Simulation summary

crystal, space group, case, measured, functional, remark, result
tantalum phosphide (TaP), No. 109, (001) surface plane, -, RPBE, -, non-dissociative N2 adsorption energy with the RPBE functional -1.53 eV
IrPd8Au3Sb12, P-31m, -, -, DFT-r2SCAN, -, theoretical density 10.06 g/cm³; decomposition energy ΔEd (compound minus competing phases) 59 meV atom⁻¹; cohesive energy Ec 3.67 eV per atom; total DOS at the Fermi energy 0.45 per eV per atom
Sr5Bi2Te2, No. 14, -, -, r2SCAN+rVV10, -, B0 29 GPa
CoNiSn3, P3m1, -, -, DFT-r2SCAN, -, formation energy 0.1 eV per atom
PdPtCdPb, No. 63, -, -, DFT-r2SCAN, -, average volume per atom 19 Å^3/atom
LiB4, I-42m, -, -, DFT-r2SCAN, -, theoretical density 2.24 g/cm³; cohesive energy Ec 5.08 eV per atom; total DOS at the Fermi energy 0.173 per eV per atom
Rb4CrSe4, P42/nmc, -, -, r2SCAN+rVV10, -, theoretical density 3.71 g/cm³; decomposition energy ΔEd (compound minus competing phases) 3 meV atom⁻¹; cohesive energy Ec 3.15 eV per atom
calcium diselenite (CaSe2O5), No. 15, -, CaSe2O5 (Pbca): volume 14.98 Å³/atom (diffraction), DFT-r2SCAN, -, average volume per atom 16 Å^3/atom
LiSr7Bi3Te3, R3, -, -, DFT-HSE06, -, calculated smallest direct gap 1.75 eV; calculated Eg^SOC 1.27 eV
TlHo2(AsO4)3, No. 15, -, -, r2SCAN+rVV10, 4f moments left out, net spin moment 0.0 μB/atom
Ti29N31, No. 2, -, -, DFT-r2SCAN, -, B0 280 GPa
CaSm2Gd5N8, No. 139, -, -, DFT-r2SCAN, -, B0 150 GPa